DFT results

[r2SCAN] 3R-tantalum disulphide, two-dimensional crystal, 3-layer stack: work function = 6.1 eV [measured: TaS2 (P63/mmc): work function = 5.6 eV]
[LDA] TaW (Imma), (010) surface, 9.1 Å film: work function = 5.0 eV
[PBE] Pt2Ni3, (100) film, about 8 Å thick ({211} on the underlying cubic axes): work function = 5.2 eV
[PBEsol] Hf2S (P63/mmc), (10-10) surface, 8.7 Å film: work function = 4.0 eV
[r2SCAN] elemental ruthenium (Ru), film, in (0001) orientation,, approx. thickness 13 Å, Pd instead of the outermost Ru: work function = 5.0 eV
[WC] MgPtO2 (R-3m), (11-20) surface, 7.4 Å film: work function = 4.3 eV
[PBEsol] (100)-oriented ZrTiSi₂ surface (Pmn2₁, No. 31), 7.4-Å-thick slab: work function = 3.8 eV
[PBE] NiAl (R-3m), (11-20) surface, 9.5 Å film: work function = 4.2 eV [measured: NiAl (Pm-3m): work function = 4.8 eV (single crystal, (110) face)]
[LDA] (100)-oriented TiMo₃CN surface (Imm2, No. 44), 4.3-Å-thick slab: work function = 4.3 eV
[LDA] (100)-oriented Ni₃Sn surface (Pmmn, No. 59), 8.4-Å-thick slab: work function = 4.9 eV
[PW91] (001)-oriented ZrTi₄N₅ surface (I4/m, No. 87), 4.3-Å-thick slab: work function = 2.2 eV
[r2SCAN] (010)-oriented TiPtSiGe surface (Pmc2₁, No. 26), 6.5-Å-thick slab: work function = 4.8 eV
[PW91] SeS (P4/mmm), (001) surface, 16.5 Å film: work function = 5.5 eV
[PBEsol] (010)-oriented RuNiGeSi surface (Pmn2₁, No. 31), 11.0-Å-thick slab: work function = 4.6 eV
[optB88-vdW] ScAg2 (I4/mmm), (001) surface, 13.5 Å film: work function = 4.3 eV
[PBEsol] (101̄0)-oriented TaMoN₂ surface (P3̄m1, No. 164), 7.5-Å-thick slab: work function = 4.5 eV